Simulation summary

## Ca2O8V3 (space group C2/m, no. 12), gap: HSE06, wavelength: 589, thickness: 50
r2SCAN+U results
theoretical Kane energy E_P of the lowest direct interband transition: 0.00 eV

## Bi6O12Te (space group R-3, no. 148)
HSE06 results
theoretical VBM–CBM gap: 3.52 eV

## Mg4TeS3 (space group R3m)
r2SCAN+rVV10 results
κ_L along a at room temperature (BTE, r2SCAN): 14.97 W/m·K
lattice contribution to the thermal conductivity along b at room temperature (Boltzmann transport, r2SCAN meta-GGA): 14.97 W/m·K
c-axis lattice thermal conductivity at room temperature from the Boltzmann transport equation with r2SCAN: 5.23 W/m·K
Λ_50 at room temperature (phonon BTE, r2SCAN): 38.4 nm
isotopically pure average lattice thermal conductivity at room temperature (r2SCAN, BTE): 12.29 W/m·K
proportion of heat-carrying phonon scattering due to four-phonon interactions in an r2SCAN BTE calculation at room temperature: 11.1 %

## Rb2S5 (space group P212121, no. 19)
r2SCAN+rVV10 results
max. AOFM for longitudinal acoustic waves: 121.40 10⁻¹⁵ s³/kg
max. Brillouin FOM (n⁷p²/ρv): 1377.2 10⁻⁹ m² s/kg
dn_avg/dP: 70.44 10⁻³ per GPa
largest stress-optical coefficient: 49.9 per TPa

## ordered Hg0.2Cd0.8Te (space group R3m, no. 160)
r2SCANh results
theoretical VBM–CBM gap: 1.06 eV
measured: Hg0.2Cd0.8Te (alloy, F-43m): band gap = 1.05 eV (300 K, optical transmission)

## γ-GeMg2O4
DD-r2SCANH with spin-orbit coupling results
DD-r²SCANH E_g(min. direct) − E_g(fundamental): 0.00 eV

## δ′-NbN (space group P63/mmc)
r2SCAN results
compression modulus: 334 GPa
measured: NbN (hexagonal epsilon, P63/mmc): bulk modulus = 373 GPa (ceramic, 300 K, ultrasonic measurements)

## Cd2HgMgSe4 (space group I-42m, no. 121)
r2SCAN results
EPC constant λ at a p-type doping level of 0.1 holes/atom (r2SCAN): 0.29
r2SCAN ω_ln for hole doping of 0.1 per atom: 6.6 meV
r2SCAN superconducting transition temperature from anisotropic theory with 0.1 holes per atom: 0.0 K
superconducting T_c at 0.1 holes/atom (r2SCAN): 0.0 K

## O4SbTl (space group P21/c, no. 14)
DD-r2SCANH with spin-orbit coupling results
DD-r²SCANH E_g(min. direct) − E_g(fundamental): 0.06 eV

## scheelite-type IKO4
HSE06 results
low-frequency dielectric constant: 5.8
measured: static permittivity = 5.09 (scheelite structure, polycrystal, 298 K)

## As7Cu9Mn3Nd2 (space group P-6, no. 174)
r2SCAN results
mass per unit volume: 7.65 g/cm³
ΔE vs. competing phases: 32 meV atom⁻¹
DOS(E_F): 0.08 per eV per atom

## Pd2PtCu (space group Cmmm)
r2SCAN results
mass per unit volume: 13.73 g/cm³
ΔE vs. competing phases: -7 meV atom⁻¹
atomization energy per atom: 4.54 eV atom⁻¹
DOS(E_F): 0.96 per eV per atom

## Na2O7Te2 (010) surface (space group Imma, no. 74)
r2SCAN results
γ_surf: 0.94 J m⁻²

## CuScSnS3 (space group Pnma)
HSE06 results
theoretical VBM–CBM gap: 1.69 eV

## BiSmTe3 (space group R3m, no. 160)
r2SCAN+D4 results
κ_L along the highest-κ direction at room temperature (r2SCAN, BTE): 2.49 W/m·K

## BaHgSn2 (space group Cmcm, no. 63)
r2SCAN+rVV10 results
volume: 30.8 Å3/atom

## SiZr2 (space group I4/mcm, no. 140)
r2SCAN results
mass per unit volume: 6.01 g/cm³
ΔE vs. competing phases: -46 meV atom⁻¹
atomization energy per atom: 6.17 eV atom⁻¹
DOS(E_F): 0.44 per eV per atom
measured: density = 5.96 g/cm³ (C16 tetragonal)

## Al2Ge2O7 (space group C2/c, no. 15)
r2SCAN0 results
theoretical VBM–CBM gap: 7.04 eV

## Mg2O3Zn (space group P-3m1, no. 164)
r2SCAN results
mass per unit volume: 4.75 g/cm³
ΔE vs. competing phases: 34 meV atom⁻¹
atomization energy per atom: 4.73 eV atom⁻¹

## Au4InSb3 (10-13) surface (space group P-6m2, no. 187)
r2SCAN+rVV10 results
γ_surf: 0.73 J m⁻²

## GaO5SrTa (100) surface (space group C2/c, no. 15)
r2SCAN results
γ_surf: 1.08 J m⁻²

## DyZrSn (space group P4/nmm)
r2SCAN results
ρ_ph(300 K) along the best-conducting direction (r2SCAN): 41.94 μΩ·cm

## Ir3Th7 (space group P63mc, no. 186)
r2SCAN results
compression modulus: 80 GPa

## Ca2LaRh (031) surface (space group Pnma, no. 62)
r2SCAN results
E_vac − E_F: 2.68 eV